{"formula": "GeC7", "sg": "P-43m", "xc": "PET-OMat-S (machine-learned potential)", "atomic volume [Å^3/atom]": 7.2}
{"formula": "Hf2ZrN2", "sg": "P2/m", "xc": "PBE", "atomic volume [Å^3/atom]": 14.1}
{"formula": "CoCu2", "sg": "P-3m1", "xc": "PBEsol", "atomic volume [Å^3/atom]": 11.1}
{"formula": "TiSi2O6", "sg": "C2", "xc": "LDA", "atomic volume [Å^3/atom]": 13.2}
{"formula": "W3MoS6O2", "sg": "Cm", "xc": "PBE+D3(BJ)", "atomic volume [Å^3/atom]": 16.3}
{"formula": "ordered PtGe0.5Si0.5", "sg": "P2_1/m", "xc": "r2SCAN+rVV10", "atomic volume [Å^3/atom]": 15.6}
{"formula": "MgAl5", "sg": "C2/m", "xc": "MACE-MPA-0 (machine-learned potential)", "atomic volume [Å^3/atom]": 17.3}
{"formula": "Ga2AlP3", "sg": "P3m1", "xc": "PBEsol", "atomic volume [Å^3/atom]": 20.2}
{"formula": "Na", "sg": "R-3m", "experiment": "Na (Im-3m): volume 39.49 Å³/atom (293 K, diffraction)", "xc": "WC", "atomic volume [Å^3/atom]": 36.5}
{"formula": "MoSi", "sg": "P2_13", "xc": "SevenNet-0 (machine-learned potential)", "atomic volume [Å^3/atom]": 14.6}
{"formula": "TaW", "sg": "Cmmm", "xc": "r2SCAN", "atomic volume [Å^3/atom]": 16.8}
{"formula": "Mg6As2BiSb", "sg": "Fmm2", "xc": "PBE", "atomic volume [Å^3/atom]": 27.4}